DFT results

WMoO6 (space group P4/n) | PET-OMat-S (machine-learned potential) (remark: without LO-TO splitting) | top optical phonon 983 cm⁻¹
SrCrMnO4 (space group Pmmn) | PBE+U | largest spin moment on one atom 3.850 μB
ZnO (space group P42/mnm) | PET-OMAD-S (machine-learned potential) | volume 12.3 Å³ per atom [experiment: ZnO (P63mc): volume 11.90 Å³/atom (293 K, diffraction)]
rhombohedral Au$_3$SbS$_3$ (space group R3c, no. 161) | DFT-PBEsol | energy of formation -0.12 eV per atom
Ag3In4 (space group I4/mmm), +1.5% uniaxial strain along [001], other dimensions held | DFT-PBEsol | density of states within about 0.2 eV of the Fermi level 0.349 states/eV per atom
tetragonal Co$_3$NiSi$_8$ (space group I4/mmm, no. 139), -2% biaxial strain in the (001) plane | DFT-PBEsol | density of states within about 0.4 eV of the Fermi level 0.264 states/eV per atom
MgZnF4 (space group Cmmm), -2.25% biaxial strain in the (001) plane | DFT (LDA) (remark: doubtful) | mean in-plane stress, positive in tension -4.533 GPa
InGaTe2 (space group P-6m2) | PET-OMAD-S+D3(BJ) (machine-learned potential) | elastic constant C44 8.32 GPa | Poisson's ratio (Hill average) 0.311
tetragonal ordered Ta$_{0.5}$Nb$_{0.5}$C (space group P4/mmm, no. 123), on the lattice of TaNbN2 | DFT (LDA) (remark: doubtful) | density of states within about 0.2 eV of the Fermi level 0.316 states/eV per atom
monoclinic ordered Ga$_{0.25}$In$_{0.75}$N (space group Cm, no. 8) | DFT-PBE | volume 15.0 Å³ per atom
BiSbCl3I3 (space group P3) | RPBE+D3 | hole mass (harmonic mean over directions) 1.865 m_e
rhombohedral BaZrPI (space group R3m, no. 160) | DFT-PBEsol | lattice constant a 4.068 Å | lattice constant c 23.60 Å | density 5.692 g/cm³ | mean distance to the nearest neighbour 2.834 Å | shortest distance from I to its first shell of neighbours 3.120 Å | longest distance from I to its first shell of neighbours 3.120 Å
rhombohedral GeSb$_2$Te$_4$ (space group R-3m, no. 166) | MACE-MPA-0 (machine-learned potential) (remark: doubtful: it includes the strain energy of another functional's geometry) | energy of formation -0.02 eV per atom [experiment: formation enthalpy -79.14 kJ/mol (layered tetradymite-like, 298 K, silver-saturated, extrapolated from 455-505 K, EMF of galvanic cells)]
tetragonal Si$_2$CGe (space group P-4m2, no. 115) | PW91 | density of states within about 0.2 eV of the Fermi level 0.216 states/eV per atom | mean Fermi velocity 5.016 10⁵ m/s
cubic LaAlO$_3$ (space group Pm-3m, no. 221), +3% biaxial strain in the (110) plane, other dimensions held | DFT-PBEsol | energy relative to the unstrained cell 27.80 meV/atom | mean in-plane stress, positive in tension 13.27 GPa
tetragonal KLaZrO$_4$ (space group P4/nmm, no. 129) | hybrid DFT (HSE06) | computed smallest direct gap 5.188 eV